Within PET-OMat-S (machine-learned potential), bcc Na is found to have an arithmetic mean of the Voigt and Reuss shear moduli of 2.63 GPa, an E_Hill of 7.10 GPa, a C11 of 8.94 GPa, a C12 of 7.43 GPa, a C44 of 5.63 GPa and a Voigt-Reuss-Hill Poisson ratio ν_VRH of 0.351. Experiment gives it a shear modulus of 2.53 GPa (bcc, 298 K), a Young's modulus of 6.8 GPa (bcc, 298 K), a C11 of 7.3 GPa (300 K), a C12 of 6.47 GPa (single crystal, 300 K), a C44 of 4.2 GPa (bcc) and a Poisson's ratio of 0.32 (bcc, polycrystal, derived from measured elastic moduli). VTaCSi [R3m, rhombohedral] was studied in SevenNet-l3i5 (machine-learned potential), where its arithmetic mean of the Voigt and Reuss shear moduli equals 63.13 GPa, its E_Hill equals 170.5 GPa, its C11 equals 246.2 GPa, its C12 equals 117.5 GPa, its C13 equals 180.2 GPa and its C33 equals 338.4 GPa. TaMo6 [Fmmm] was studied in PET-MAD-S 1.6 (machine-learned potential), where its arithmetic mean of the Voigt and Reuss shear moduli equals 95.91 GPa and its E_Hill equals 243.0 GPa. Within CHGNet 0.3.0 (machine-learned potential), Ba2FeTaO6 [P4/mmm] (remark: not the ground state) is found to have an arithmetic mean of the Voigt and Reuss shear moduli of 65.59 GPa, an E_Hill of 167.7 GPa, a C11 of 257.5 GPa, a C12 of 92.60 GPa, a C13 of 77.57 GPa and a C33 of 160.1 GPa. In₂AlP₂As [I4̄m2, tetragonal] (at the lattice parameters of In₂GaP₂As) was studied in MACE-MPA-0 (machine-learned potential), where its arithmetic mean of the Voigt and Reuss shear moduli equals 30.45 GPa, its E_Hill equals 79.56 GPa, its C11 equals 119.3 GPa, its C12 equals 30.01 GPa, its C13 equals 54.98 GPa and its C33 equals 98.33 GPa. Within SevenNet-0 (machine-learned potential), VTaNbO₆ [C2/m, monoclinic] is found to have an arithmetic mean of the Voigt and Reuss shear moduli of 58.88 GPa, an E_Hill of 158.0 GPa, a Voigt-Reuss-Hill Poisson ratio ν_VRH of 0.342, a v_L (polycrystal) of 6.167 km s⁻¹, a transverse sound velocity v_t of the polycrystalline aggregate of 3.025 km s⁻¹ and an elastic-constant Debye temperature T_D of 441.0 K. Within PET-OMat-S (machine-learned potential), LaFeAl₂O₆ [Fm3̄m, cubic] (remark: not the ground state) is found to have an arithmetic mean of the Voigt and Reuss shear moduli of 84.84 GPa, an E_Hill of 218.8 GPa, a C11 of 272.8 GPa, a C12 of 123.7 GPa, a C44 of 92.52 GPa and a Voigt-Reuss-Hill Poisson ratio ν_VRH of 0.290. LiCuBr2 [Pmn21] was studied in PET-OMAD-S (machine-learned potential), where its arithmetic mean of the Voigt and Reuss shear moduli equals 7.50 GPa and its E_Hill equals 20.92 GPa. Al3SbAs2O12 [C2] was studied in SevenNet-l3i5 (machine-learned potential), where its arithmetic mean of the Voigt and Reuss shear moduli equals 20.60 GPa, its E_Hill equals 49.56 GPa, its Voigt-Reuss-Hill Poisson ratio ν_VRH equals 0.203, its v_L (polycrystal) equals 4.066 km s⁻¹, its transverse sound velocity v_t of the polycrystalline aggregate equals 2.482 km s⁻¹ and its elastic-constant Debye temperature T_D equals 330.7 K. Within PET-OMAD-S (machine-learned potential), wurtzite SiGe is found to have an arithmetic mean of the Voigt and Reuss shear moduli of 47.13 GPa, an E_Hill of 117.4 GPa and a total-energy difference E − E_R3̄m of 0.74 meV atom⁻¹. Within SevenNet-0 (machine-learned potential), NbMo2CN2 [P3m1] is found to have an arithmetic mean of the Voigt and Reuss shear moduli of 106.3 GPa, an E_Hill of 285.8 GPa, a C11 of 432.3 GPa, a C12 of 259.9 GPa, a C13 of 184.8 GPa and a C33 of 647.4 GPa. LuScO3 [P3m1] was studied in LAK (remark: doubtful: the cell is unstable against strain in DFT), where its arithmetic mean of the Voigt and Reuss shear moduli equals 56.79 GPa, its E_Hill equals 153.4 GPa, its C11 equals 305.1 GPa, its C12 equals 143.3 GPa, its C13 equals 117.0 GPa and its C33 equals 211.7 GPa.